Calculated properties

r²SCAN run on tetragonal strontium stannate (I4/mcm), (001) in-plane biaxial strain of -1.5% (remark: doubtful) finished: hole conductivity effective mass (directional harmonic mean) = 2.125 m₀
PET-OMat-S (machine-learned potential) run on Bi2Sc3VZr3 (P-62m) finished: bulk modulus B_0 = 76 GPa
GGA-PBEsol run on Ta4BC (P4/mbm) finished: bulk modulus B_0 = 274 GPa
LAK run on pyrite-type platinum diarsenide finished: volume = 18.8 A^3/atom; vs expt.: volume = 17.70 Å³/atom (diffraction)
r2SCAN+rVV10 run on HfSSe3Sn (Cm) finished: DOS near E_F (about ±0.2 eV) = 0.142 states/eV per atom
HSE run on CrNb10 (C2/m) finished: calculated E_gap = 0.00 eV
MACE-MPA-0 (machine-learned potential) run on ordered Y2Si2.5Ge0.5 (C2/m), -0.5% [001] uniaxial strain finished: strain energy per atom = 0.182 meV/atom, uniaxial normal stress (compression negative) = -0.571 GPa
r²SCAN run on CdGa2SiAs4 (I-42m) finished: electron band mass = 0.06 m₀
SevenNet-l3i5 (machine-learned potential) run on Ni12In3Sn (P4/mmm) finished: formation energy per atom = -0.11 eV atom⁻¹
N12 run on In6N2PSb3 (Cm) finished: DOS near E_F (about ±0.4 eV) = 0.214 states/eV per atom
LDA run on Al3Hf3NiPt2 (P-62m) finished: DOS near E_F (about ±0.2 eV) = 0.281 states/eV per atom
r²SCAN run on Ag2Al5Cu2Ir (Cm) finished: volume = 15.5 A^3/atom
GGA-PBEsol run on Al4AsBi5Ga2 (P3m1), (11-20) in-plane biaxial strain of -1% finished: unit cell dimension a = 4.389 angstrom, lattice parameter c = 21.34 angstrom, density = 6.323 g/cm^3, average nearest-neighbour interatomic distance = 2.656 angstrom, minimum distance from As to its nearest neighbors = 2.465 angstrom, first-shell As bond distance (max.) = 2.624 angstrom
AK13 run on Hf2FePtSb2 (I-42d), -1.2% biaxial strain in the (001) plane (remark: doubtful) finished: electron band mass = 2.19 m₀
LDA run on Mn2AlB2 MAB phase (Cmmm), +2.4% biaxial strain in the (100) plane finished: DOS near E_F (about ±0.2 eV) = 0.550 states/eV per atom, spin polarization near the Fermi level = 42.16 %, maximum site-projected spin moment = 0.535 μ_B; vs expt.: unstrained Mn2AlB2 (Cmmm): ordered moment = 0.71 μB (for Mn, 1.6 K, neutron powder diffraction)
GGA-PBEsol run on Fe4MnNi15 (P4/mmm) finished: DOS near E_F (about ±0.4 eV) = 0.867 states/eV per atom, spin polarization near the Fermi level = -43.46 %, maximum site-projected spin moment = 3.234 μ_B
revTPSS run on Al5As4InP2 (P3m1) finished: calculated E_gap = 0.75 eV
rev-vdW-DF2 run on As2SSe2 (C2/m), at 1 GPa finished: R(589 nm) = 56.50 %, 589 nm refractive index = 5.447, extinction coefficient k at 589 nm = 2.920, 193 nm refractive index = 0.907, extinction coefficient k at 193 nm = 1.765; vs expt.: As2SSe2 (amorphous) at ambient pressure: refractive index = 2.7 (at 1550 nm)
PET-OMat-S (machine-learned potential) run on NaS2V (R3m) (remark: not the ground state) finished: formation energy per atom = -1.01 eV atom⁻¹
r²SCAN run on Cl6Cs3Rh (R-3) (remark: doubtful) finished: hole conductivity effective mass (directional harmonic mean) = 5.927 m₀
r²SCAN run on molybdenum diphosphide (C2/m), uniaxial [001] strain of +2.4%, laterally clamped finished: DOS near E_F (about ±0.2 eV) = 0.209 states/eV per atom, strain energy per atom = 9.556 meV/atom, uniaxial normal stress (compression negative) = 8.596 GPa
vdW-DF2 run on ordered Mg0.2Zn0.8S0.2Se0.8 (R3m), (10-10) in-plane biaxial strain of +1.5% finished: calculated E_gap = 1.13 eV
r2SCAN+D3(BJ) run on Nb2Se8VW (Pmm2) finished: calculated E_gap = 0.00 eV
HSE06+D3 run on ordered ZrS0.2Se1.8 (P3m1), under 1.5 GPa finished: volume = 24.3 A^3/atom